Simulation summary

* C₁₂H₁₄N₄O₆Zn (space group P-1, triclinic), at 2 GPa: DFT (LDA) theoretical minimum vertical band gap 2.237 eV
* Al1 In1 Se6 Zn3 (space group R3, rhombohedral), +3% biaxial strain in the (0001) plane: DFT (LDA) theoretical minimum vertical band gap 0.920 eV
* AsS (space group C2/c), at 1.5 GPa: HSE06+D3 theoretical minimum vertical band gap 2.331 eV
* ordered Sn₀.₂₅Si₀.₇₅O₂ (space group C2, monoclinic), +4.5% biaxial strain in the (001) plane, other dimensions held: DFT (PBEsol) (remark: doubtful: the cells may differ in a second way, such as a distortion that only some of them made, so their differences needn't come from the stated change) theoretical minimum vertical band gap 3.646 eV
* AgCNSe (space group Pnnm), -1.2% biaxial strain in the (010) plane: hybrid DFT (HSE06) theoretical minimum vertical band gap 3.125 eV
* Li1 Na1 Se6 Ta2 (space group Amm2, orthorhombic): HSE06@PBE theoretical minimum vertical band gap 2.181 eV
* Ge2 O3 Sn1 (space group P2₁/m, monoclinic): hybrid DFT (HSE06) theoretical minimum vertical band gap 2.622 eV
* Se4 Sn1 Zn2 (space group I-42m, tetragonal): DFT (LDA) theoretical minimum vertical band gap 0.774 eV
* Bi2 O6 Ru1 Ti1 (space group R3, rhombohedral): hybrid DFT (HSE06) theoretical minimum vertical band gap 2.133 eV, hole effective mass (harmonic mean over directions) 1.855 mₑ
* AgC2N3 (space group Pnma), at 2 GPa: DFT (LDA) theoretical minimum vertical band gap 3.333 eV
* Pb4 S2 Sn1 Te3 (space group I4mm, tetragonal): hybrid DFT (HSE06) theoretical minimum vertical band gap 0.331 eV
* CdSnO3 (space group R32), on the lattice of ZnSnO3: DFT (PBEsol) theoretical minimum vertical band gap 1.006 eV; vs experimental value: unstrained CdSnO3 (Pnma): band gap = 3.0 eV (powder)
* ordered Ga₀.₈Al₀.₂As (space group I-4, tetragonal), +1.5% biaxial strain in the (001) plane, other dimensions held: HSE06@PBE theoretical minimum vertical band gap 1.216 eV; vs experimental value: Ga0.8Al0.2As (alloy, F-43m): band gap = 1.7 eV (film, host layers of quantum well solar cell)
* vacancy-ordered double perovskite cesium hexachloroplatinate(IV), +0.8% uniaxial strain along [110]: WC theoretical minimum vertical band gap 1.820 eV; vs experimental value: unstrained Cs2PtCl6 (Fm-3m): optical gap = 2.16 eV (powder)
* Li1 O1 Tl1 (space group C2/m, monoclinic): M06-SX theoretical minimum vertical band gap 1.078 eV
* delafossite YCuO2 (space group R-3m), -1.2% biaxial strain in the (10-10) plane: hybrid DFT (HSE06) theoretical minimum vertical band gap 4.030 eV, strain energy per atom 4.073 meV per atom, half-trace of the in-plane stress tensor (compression negative) -3.325 GPa
* Cd5 Se3 Te3 Zn1 (space group P3m1, trigonal): hybrid DFT (HSE06) theoretical minimum vertical band gap 1.130 eV
* Lu₂O₂Se (lutetium oxyselenide) (space group P-3m1, trigonal): HSEsol theoretical minimum vertical band gap 3.001 eV
* Bi1 Na1 O6 Pb1 Ti1 (space group F-43m, cubic): rMS-RPBEl theoretical minimum vertical band gap 0.901 eV
* ordered Mo₀.₅W₀.₅O₃ (space group P4mm, tetragonal), -2.4% uniaxial strain along [110], other dimensions held: DFT (r2SCAN) theoretical minimum vertical band gap 0.528 eV
* H₈NC₃Cl (space group P2₁/c, monoclinic): DD-RSH-CAM theoretical minimum vertical band gap 9.492 eV
* YHCl2 (space group P63/mmc), +1% uniaxial strain along [1-100]: HSE06+D3(BJ) theoretical minimum vertical band gap 5.303 eV, hole effective mass (harmonic mean over directions) 1.464 mₑ, strain energy per atom 0.654 meV per atom, uniaxial stress (+ tensile, − compressive) 1.107 GPa
* cotunnite (plumbous chloride) (space group Pnma, orthorhombic), +0.75% shear strain between [010] and [100]: GLLB-SC theoretical minimum vertical band gap 6.470 eV; vs experimental value: unstrained PbCl2 (orthorhombic, Pnma): band gap = 4.86 eV (5 K, from n=1 and n=2 excitons, assumed hydrogenic, exciton series)
* Pb7 S3 Se1 Te3 (space group R3m, rhombohedral): DFT (PBEsol) theoretical minimum vertical band gap 0.264 eV
* K4 Ni1 Pd1 S4 (space group C2/m, monoclinic), -1.2% biaxial strain in the (001) plane: DD-r2SCANH theoretical minimum vertical band gap 3.100 eV
* BiNbO₄ (bismuth orthoniobate) (space group Cmc2₁, orthorhombic), +1.5% biaxial strain in the (001) plane, other dimensions held: DFT (r2SCAN) theoretical minimum vertical band gap 3.126 eV; vs experimental value: BiNbO4 (P-1): optical gap = 3.36 eV (at an unstated temperature, by diffuse reflectance, on a polycrystal)
* MgTiO3 (space group I4/m): DFT (PBEsol) theoretical minimum vertical band gap 4.019 eV; vs experimental value: MgTiO3 (R-3): band gap = 3.7 eV (298 K)
* Ba2 F1 O3 Tl1 (space group P4/nmm, tetragonal): PBE0 theoretical minimum vertical band gap 3.436 eV
* CH4N2S (space group Pmc21), at 1 GPa: r2SCAN+D3(BJ)-ATM theoretical minimum vertical band gap 3.620 eV
* TiSi2-type RuAl₂: hybrid DFT (HSE06) theoretical minimum vertical band gap 1.738 eV
* beta′-molybdic anhydride (space group P2₁/c, monoclinic): hybrid DFT (HSE06) theoretical minimum vertical band gap 2.449 eV; vs experimental value: MoO3 (orthorhombic alpha-MoO3, Pnma): smallest direct gap = 3.2 eV (nanostructure, diffuse reflectance spectroscopy)
* SbAs3Te6 (space group P21/m), +3.6% biaxial strain in the (001) plane: DFT (PBEsol) theoretical minimum vertical band gap 0.322 eV